formula & symmetry & case & theory & remark & result & experiment \\
\hline
2H-WSSe & P63mc & sheet, 1 layer & vdW-DF-cx & doubtful & electron affinity χ 3.39 eV & - \\
AsNbPTa(100) surface & #44 & 10.0 Å thick film & revPBE & - & D(E) averaged from about 0.2 eV below to about 0.2 eV above EF 0.546 states/eV per atom & - \\
MgSiO3 & R32 & neutral Mg-on-Si antisite, 40-atom cell & GGA-PBEsol & - & total spin moment per cell 1.999 μB; maximum local spin moment 0.263 μB & - \\
FePS3 & C2/m & - & LDA & doubtful: the moment doesn't fit the electron count, so bands are partly filled on this k-mesh & maximum local spin moment 2.865 μB & ordered moment = 4.52 μB (monoclinic layered, single crystal, for Fe, 2 K, single-crystal neutron diffraction) \\
Li3O4Sb & #139 & - & HSE06@PBE & - & computed lowest direct band-gap energy E_dir 4.047 eV & - \\
AgAl3Cu2(100) surface & #5 & 9.1 Å thick film & optB88-vdW & doubtful: it includes the strain energy of another functional's geometry & surface energy per unit area 0.66 J/m² & - \\
Cu2Sb-type AlGeMn(100) surface & - & 3.9 Å thick film & GGA-PBE & - & ⟨dNN⟩ 2.555 Å; slab thickness d between the centres of the outermost atoms 2.647 Å; separation of the closest pair of atoms 2.549 Å & - \\
Ru3AlSi2 & P-3m1 & - & GGA-PBEsol & - & G_VRH 126.4 GPa; Young's modulus (Voigt–Reuss–Hill average) 326.8 GPa; ω_max(Γ) of the simulation cell 356.5 cm-1; mean ρ0 × λ over crystal directions 12.42 10⁻¹⁶ Ω m²; ρλ perpendicular to the c-axis 12.48 10⁻¹⁶ Ω m²; ρλ along the c-axis 12.30 10⁻¹⁶ Ω m² & - \\
Al5CuNiPt2(11-20) surface & #156 & 6.1 Å thick film & r²SCAN & doubtful: it includes the strain energy of another functional's geometry & surface energy per unit area 1.44 J/m² & - \\
Pt2GeSi & Pmma & - & RPBE & doubtful: it includes the strain energy of another functional's geometry & E_f -0.45 eV/atom & - \\
HfO8Ti2Zr & #21 & - & PET-MAD-S 1.6 (machine-learned potential) & - & volume 12.8 Å^3/atom & - \\
NbO8TaY2 & #1 & - & MACE-MPA-0 (machine-learned potential) & - & G_VRH 70.84 GPa; Young's modulus (Voigt–Reuss–Hill average) 182.8 GPa; ω_max(Γ) of the simulation cell 742.9 cm-1; energy relative to the composition-weighted average of YNbO4 and YTaO4 in their P21 forms -0.131 meV/atom; isotropic Poisson ratio (VRH) 0.290; longitudinal wave velocity of the polycrystalline aggregate 6.085 km s⁻¹ & - \\
half-Heusler AuSnY & - & - & r²SCAN & - & a-axis lattice constant 6.699 Å; ρ 8.939 g cm⁻³; ⟨dNN⟩ 2.901 Å; separation of the closest pair of atoms 2.901 Å & - \\
Si8TaW3 & #123 & neutral Si monovacancy (next to 5 Si, 2 Ta and 3 W), 24-atom supercell & GGA-PBEsol & - & D(E) averaged from about 0.4 eV below to about 0.4 eV above EF 0.365 states/eV per atom & - \\
FeSbS & P21/c & (010) surface, 5.8 Å film & GGA-PBEsol & doubtful & electron affinity χ 4.72 eV & - \\
WTaO4 & P-421m & - & r²SCAN & doubtful: it includes the strain energy of another functional's geometry & E_f -2.43 eV/atom & - \\